Au6Zr2Sc(010) (C2/m), 7.7 Å film
functional: DFT-PBEsol
work function: 4.5 eV

RhPd5 (Cmmm), (010) surface, 17.4 Å film
functional: DFT-PBEsol
work function: 5.2 eV

Au2Ga5, (001) film, about 10 Å thick (on the ordered crystal's own axes)
functional: DFT-PBEsol
work function: 4.3 eV

Sr2Ba2P2O(100) (I4/mmm), 7.2 Å film
functional: DFT-PBEsol
work function: 2.7 eV

Al(110) (I4/mmm), 10.0 Å film
functional: AM05
work function: 4.1 eV
observed: Al (fcc, Fm-3m): work function 4.28 eV ((110) face)

Zr4HfC4N(110) (I4/mmm), 9.3 Å film
functional: HSEsol
work function: 3.6 eV

GaZnTiHf(100) (I-4m2), 4.1 Å film
functional: r²SCAN+SOC
work function: 3.9 eV

Zn2Ni3W(101) (P4/mmm), 12.9 Å film
functional: r²SCAN+rVV10
work function: 4.6 eV

YPtP (P-6m2), (11-20) surface, 8.2 Å film
functional: WC
work function: 4.0 eV

InAgLaSr(110) (F-43m), 11.0 Å film
functional: vdW-DF
work function: 2.2 eV

Zn3RuHf4(110) (P4/mmm), 4.6 Å film
functional: DFT-HSE06
work function: 4.2 eV

ordered CoIn0.2Al0.8(110) (P4/mmm), 4.0 Å film
functional: BEEF-vdW
work function: 4.6 eV

LaCu2P2 (I4/mmm), (100) surface, 5.8 Å film
functional: DFT (LDA)
work function: 4.3 eV

Zn5Cu4Ag(110) (P4/mmm), 8.1 Å film
functional: r²SCAN+SOC
work function: 4.6 eV

Fe5B2(100) (Cmmm), 4.3 Å film
functional: DFT-r2SCAN
work function: 4.1 eV

VScB4, (11-20) slab, about 8 Å thick, with Ti for the outermost Sc
functional: DFT-r2SCAN
work function: 5.1 eV

Ga8Cu3Pd2(010) (Cmmm), 12.3 Å film
functional: optPBE-vdW
remark: doubtful
work function: 4.6 eV

WTaSi4(101) (P4/mmm), 12.0 Å film
functional: DFT-PBEsol
work function: 5.0 eV

GaNiY(010) (Pnma), 4.2 Å film
functional: rev-vdW-DF2
work function: 3.1 eV

AuSn3Sb (P21/c), (100) surface, 9.6 Å film
functional: HISS
work function: 4.5 eV

CoSrSi(100) (P4/nmm), 9.7 Å film
functional: DFT (LDA)
work function: 3.3 eV

YPt2Sn (P63/mmc), (10-10) surface, 3.9 Å film
functional: DFT-HSE06
work function: 3.8 eV

Zn4La3Mg(10-10) (R-3m), 5.8 Å film
functional: DFT-PBEsol
work function: 3.4 eV

half-Heusler RuZrSb(110), 15.5 Å film
functional: DFT (LDA)
work function: 4.2 eV